Computed values

At the DFT (PBEsol) level, CdZnSnO₄ (space group Pmc2₁) shows an E_form of -1.45 eV per atom.
At the DFT-LDA level, Ta₂NbSi₆ (space group C222) ((001)-plane biaxial strain: -1.5%) shows a DOS at EF of 0.379 states/eV per atom.
At the DFT (PBE) level, CdInAlO₄ (space group R3m) (at 4.5 GPa) shows a V/N of 12.3 Å^3/atom.
At the DFT (PBEsol) level, ordered Cd₀.₄Zn₀.₆Se (space group R3m) shows a volumetric mass density of 5.497 g cm⁻³, an avg. NN distance rNN of 2.479 Å, a unit cell dimension a of 4.098 Å, a unit-cell edge length c of 50.84 Å and a mean distance between the selenium site and the 4 closest atoms of 2.523 Å.
According to DFT-LDA, CsCl-type TiRu (uniaxial [001] strain of +3%) (remark: without LO-TO splitting) has an ω_max(Γ) of 223 cm^-1.
At the r2SCAN meta-GGA level, a sheet of PbSnO2 (+0.75% uniaxial strain along a shortest lattice vector) (remark: doubtful) shows a CBM depth below vacuum of 3.11 eV.
At the DFT (PBE) level, ordered Ga₀.₅Al₀.₅Sb (space group Cm) (under +6.75% shear between [100] and [010]) shows a mh* (harmonic average over directions) of 0.066 m0, an E(ε) − E(0) of 10.13 meV/atom and a tangential stress of 1.597 GPa.
At the DFT (PBE) level, AuCu2Ti (space group F-43m) shows a density of states N(E) averaged over approximately EF ± 0.2 eV of 0.840 states/eV per atom and an average band velocity magnitude at EF of 3.174 10⁵ m/s.
At the DFT (PBEsol) level, BaTiO2S (space group Pmm2) (-1.6% biaxial strain in the (010) plane) shows an E(ε) − E(0) of 5.716 meV/atom and an average of the two in-plane principal stresses (tension taken as positive) of -3.346 GPa.
At the PW91 level, WSbF (space group P-6m2) (remark: doubtful) shows a density of states N(E) averaged over approximately EF ± 0.2 eV of 1.046 states/eV per atom.
At the SevenNet-0 (machine-learned potential) level, Ti₂MnOs (space group Fm3̄m) (at 4.5 GPa) shows a V/N of 13.8 Å^3/atom.
According to PET-OMat-S (machine-learned potential), Zr₅CN₄ (space group R3̄m) has an E_form of -1.66 eV per atom.
At the MS2 level, W₂MoS₅Se (space group Cm) (remark: doubtful: it includes the strain energy of another functional's geometry) shows an E_form of -0.80 eV per atom.
According to PET-OMat-S (machine-learned potential), marcasite iron ditelluride (space group Pnnm) (uniaxial [010] strain of +2%) (remark: without LO-TO splitting) has an ω_max(Γ) of 254 cm^-1.
At the SevenNet-l3i5 (machine-learned potential) level, K2Na2OCl2 (space group I4/mmm) (remark: without LO-TO splitting) shows an ω_max(Γ) of 385 cm^-1.
According to DFT (PBEsol), EuZn₂Ge₂ (space group P4/nmm) ((110)-plane biaxial strain: +4.5%) (remark: doubtful) has a density of states N(E) averaged over approximately EF ± 0.2 eV of 0.462 states/eV per atom and a spin polarization near the Fermi level of 57.55 %.
According to DFT (PBE), InGaO₃ (space group R32) (-2.25% (101̄0) biaxial strain, out-of-plane dimension fixed) (remark: without LO-TO splitting) has an ω_max(Γ) of 643 cm^-1.
According to DFT-LDA, ordered Sn₀.₅Si₀.₅C (space group P4̄m2) has a calculated electronic band gap of 1.10 eV.
At the GW (G0W0 from PBE) level, GaAl₂P₃ (space group P3m1) (using the GaAl₂As₃ cell parameters) shows a calculated electronic band gap of 2.13 eV.
According to HSE06@PBE, ordered Cd₀.₇₅Zn₀.₂₅Se (space group P3m1) (under +4.5% shear between [112̄0] and [11̄00]) has a calculated electronic band gap of 1.27 eV.
At the PET-OMAD-S (machine-learned potential) level, TiNbCN (space group P4/mmm) shows a V/N of 10.2 Å^3/atom.
At the DFT (PBEsol) level, NaCl-type sodium iodide ((001)-plane biaxial strain: +1.2%) shows a total (electronic + ionic) dielectric constant of 7.7. Measurements on unstrained NaI (NaCl structure, Fm-3m) find a static permittivity of 7.28 (288 K, at 1 MHz).
At the DFT (PBE) level, ordered In₀.₅Ga₀.₅As (space group P3m1) ((112̄0)-plane biaxial strain: +3%) shows an E(ε) − E(0) of 15.58 meV/atom and an average of the two in-plane principal stresses (tension taken as positive) of 3.146 GPa.
At the WC level, CoAl3 (space group Pm-3m) shows a density of states N(E) averaged over approximately EF ± 0.2 eV of 0.371 states/eV per atom and an average band velocity magnitude at EF of 5.552 10⁵ m/s.
According to PBE+D3(BJ), WSeTe (space group P6̄m2) ((0001)-plane biaxial strain: -1.5%) (remark: without LO-TO splitting) has an ω_max(Γ) of 298 cm^-1.
According to r2SCAN meta-GGA, La₃Sn (space group Pm3̄m) has a V/N of 32.1 Å^3/atom. When La3Sn (Pm-3m) is measured, the volume is 33.65 Å³/atom (diffraction).
According to optB88-vdW, PbHfO₂S (space group P4/mmm) (at 15 GPa) (remark: doubtful) has a mh* (harmonic average over directions) of 0.183 m0.
According to LAK, ordered Pt₂Ge₀.₅Si₀.₅ (space group Pmn2₁) has a density of states N(E) averaged over approximately EF ± 0.4 eV of 0.187 states/eV per atom.
At the MACE-MPA-0 (machine-learned potential) level, InAlS₃ (space group R3c) shows an elastic constant C44 of 25.19 GPa, a ν_VRH of 0.327, a longitudinal acoustic velocity (polycrystalline average) of 5.553 km s⁻¹, a vt (polycrystal) of 2.818 km s⁻¹ and a θD^el of 347.3 K.
At the revPBE level, NbTaCSi (space group R3m) (remark: doubtful: it includes the strain energy of another functional's geometry) shows an E_form of -0.43 eV per atom.
At the r2SCAN+SOC level, β-Sn (space group I41/amd) shows a calculated electronic band gap of 0.00 eV. When it is measured, the band gap is 0 eV (a metal, no gap).
According to MACE-MPA-0 (machine-learned potential), yttrium tantalate (YTaO₄) (space group I4̄m2) has an E_form of -3.37 eV per atom. Measurements on YTaO4 (M' monoclinic, P2/c) find a formation enthalpy of -2067 kJ/mol (powder, 298 K, oxide melt solution calorimetry with literature oxide enthalpies).